Pb7SnS6Se2 in C2/m, -1.5% biaxial strain in the (100) plane / CAM-B3LYP / calculated minimum direct energy gap: 2.916 eV
BaAg₂GeSSe₃ in Cm, no. 8 / HSE06 hybrid DFT / calculated minimum direct energy gap: 1.704 eV
B₃AlP₃As in Pmm2, no. 25 / TASK / calculated minimum direct energy gap: 0.415 eV
CaZnCdSO₆ in R3, no. 146 / B3PW91 (remark: doubtful: the cells may differ in a second way, such as a distortion that only some of them made, so their differences needn't come from the stated change) / calculated minimum direct energy gap: 4.176 eV
monoclinic aluminum niobate in C2/m, no. 12 / DD-RSH-CAM / calculated minimum direct energy gap: 7.095 eV
NbSe2Cl2, sheet, +1% uniaxial strain in its plane, at right angles to a shortest lattice vector / HSE12 / calculated minimum direct energy gap: 2.436 eV
ordered Na₂Li₂Hf₀.₅Ti₀.₅O₄ in P1̄, no. 2 / r2SCAN meta-GGA / calculated minimum direct energy gap: 3.299 eV
C₃H₆N₁₀O₃ in P1, no. 1, pressure: 4 GPa / r²SCAN+D3(BJ) / calculated minimum direct energy gap: 1.625 eV
AuCoO₂ in R3̄m, no. 166 / HSE06 hybrid DFT / calculated minimum direct energy gap: 2.380 eV
ordered Pb₃Zn₂SeTe₀.₅S₃.₅ in Pm, no. 6 / HSE06 hybrid DFT / calculated minimum direct energy gap: 1.369 eV
BaBF5 in Pmn21 / rSCAN / calculated minimum direct energy gap: 8.727 eV
Li₆PO₅Cl in F4̄3m, no. 216 / r²SCAN0 / calculated minimum direct energy gap: 8.509 eV / median optical excitation energy: 13.95 eV
titanium diselenide in C2/m, no. 12 / r2SCAN meta-GGA / calculated minimum direct energy gap: 0.466 eV; vs observed: TiSe2 (P-3c1): band gap = 0.15 eV (film, 1 layer, 10 K, ARPES)
Mg4SiGe3P2As6 in P1, -0.75% uniaxial strain along [001] / EV93 / calculated minimum direct energy gap: 1.617 eV
C6H5BrN2 in P-1 / HSE06+D3 / calculated minimum direct energy gap: 3.036 eV
C₂H₄N₂S₂ in P2₁/c, no. 14, pressure: 2 GPa / r²SCAN+D3(BJ) / calculated minimum direct energy gap: 2.452 eV